Zr3Sn3N8 in R-3m by WC -> electron band mass 0.51 m0
NbO6RuSr2 in P4/mbm, no. 127 by DFT (PBE) (remark: doubtful: it includes the strain energy of another functional's geometry) -> heat of formation -2.39 eV per atom
Na6NbO16Ta in C2, no. 5 by DFT-LDA (remark: doubtful) -> hole effective mass (harmonic mean over directions) 5.186 m0
orthorhombic silicon diselenide in Ibam, no. 72, (001) in-plane biaxial strain of +0.75% by PBEsol+D3 (remark: doubtful: it relaxed to a cell whose proportions differ from the given one's by over 8%) -> minimum optical phonon frequency ω_min at the Γ point (imaginary modes negative) 59.33 cm⁻¹
Al5N6Y in P-3m1, no. 164 by DFT-LDA -> heat of formation -1.58 eV per atom
h-barium titanate, uniaxially strained by +1% along [1-100] by DFT (PBE) (remark: without LO-TO splitting) -> highest phonon wavenumber at q = 0 (without LO–TO splitting) 735 cm⁻¹; vs measured: unstrained BaTiO3 (tetragonal perovskite, P4mm): highest zone-centre phonon = 520 cm⁻¹ (powder, 300 K, Raman spectroscopy)
Ag2CuSn in P2_1/m, no. 11, (001) in-plane biaxial strain of -2.4% by DFT-LDA (remark: doubtful: the k-mesh, or the interpolation on it, may be too coarse) -> electronic density of states near the Fermi level (within about 0.2 eV) 0.261 states/eV per atom
wurtzite BeO in P63mc by DFT (PBEsol) -> minimum optical phonon frequency ω_min at the Γ point (imaginary modes negative) 323.7 cm⁻¹, average high-frequency dielectric constant 3.124, orientationally averaged refractive index in the long-wavelength limit 1.767, signed birefringence (nε − nω) 0.020; vs measured: electronic permittivity = 2.95 (wurtzite), refractive index = 1.72 (hexagonal, at 589 nm), size of the birefringence = 0.015 (bromellite, at 589 nm)
Ge3Tb3V2 in Cmcm, no. 63 by DFT (PBE) -> atomic volume 20.9 A^3/atom
SnSiO4 in C2, +1% uniaxial strain along [010] by DFT (PBE) -> electron band mass 0.64 m0
PdRuSi2 in P21/m, +2% biaxial strain in the (001) plane by PW91 -> calculated E_gap 0.00 eV
Cd2Zn2S3Se in R3m by DFT (PBEsol) -> electron band mass 0.10 m0